First-principles data

| formula | space group | system | functional | remark | result | observed |
|---|---|---|---|---|---|---|
| CuCr2O4 | Fd-3m | - | WC | doubtful | DOS near E_F (about ±0.4 eV) 0.500 states/eV per atom; spin polarization near the Fermi level 98.92 % | - |
| rutile SnO2 | P42/mnm | +3% uniaxial strain along [001] | SevenNet-0 (machine-learned potential) | without LO-TO splitting | ω_max(Γ) 694 1/cm | unstrained SnO2 (rutile, P42/mnm): highest zone-centre phonon 779.2 cm⁻¹ (powder, Raman) |
| SbBr3 | C2/m | - | PBE+D3(BJ) | without LO-TO splitting | ω_max(Γ) 194 1/cm | - |
| GeSi3O8 | P2/m | -1% biaxial strain in the (001) plane | LDA | - | theoretical band gap 3.44 eV | - |
| NaGdO2 | I4_1/amd, #141 | +2% (001) biaxial strain | PET-OMat-S (machine-learned potential) | - | frequency of the lowest Γ-point optical mode (negative values denote imaginary frequencies) 94.13 1/cm | - |
| W2MoS6 | - | free-standing 2D crystal, in-plane ε_xx = ε_yy = -0.5% | PBEsol | - | average nearest-neighbor distance 2.392 angstrom; vertical height h between the lowest and highest atoms 3.146 angstrom; minimum first-shell distance around S 2.388 angstrom; longest S bond length in the first coordination shell 2.398 angstrom | - |
| ordered Mg0.5Zn0.5O | P3m1, #156 | - | PBE | - | a-axis lattice constant 3.295 angstrom; c 15.65 angstrom; density 4.119 g cm⁻³; average nearest-neighbor distance 1.995 angstrom; minimum first-shell distance around Zn 1.998 angstrom; longest Zn bond length in the first coordination shell 2.019 angstrom | - |
| TiNb2TaC4 | P2/m | +2.4% biaxial strain in the (100) plane | PBE | - | atomic volume 11.3 Å³ per atom | - |
| TiSi2O6 | C222, #21 | - | r2SCAN | - | theoretical band gap 4.56 eV | - |
| TaNb2C3 | Immm, #71 | under uniaxial strain of -0.75% in the [001] direction | rev-vdW-DF2 | - | DOS near E_F (about ±0.2 eV) 0.332 states/eV per atom; elastic strain energy 0.922 meV atom⁻¹; uniaxial normal stress (compression negative) -3.668 GPa | - |
| ordered ZnSe0.5Te0.5 | P3m1, #156 | - | Stillinger-Weber (force field) | - | frequency of the lowest Γ-point optical mode (negative values denote imaginary frequencies) 76.21 1/cm | - |
| SnSiO4 | Pmn21 | +1% biaxial strain in the (001) plane | PET-OMat-S (machine-learned potential) | - | atomic volume 10.3 Å³ per atom | - |
| ordered Zr0.25Ti0.75O2 | P-4m2, #115 | -2.4% (001) biaxial strain | PET-MAD-S 1.6+D3(BJ) (machine-learned potential) | - | atomic volume 11.8 Å³ per atom | - |
| B1 gadolinium mononitride | - | at 8 GPa | PBEsol | without LO-TO splitting | ω_max(Γ) 204 1/cm | - |
| wurtzite AlAs | P63mc | - | WC | - | theoretical band gap 1.62 eV | AlAs (cubic, F-43m): band gap 2.16 eV (indirect) |
| manganese(II) telluride (MnTe) | P6_3/mmc, #194 | - | PBE | - | atomic volume 24.2 Å³ per atom | MnTe (Fm-3m): volume 26.73 Å³/atom (diffraction) |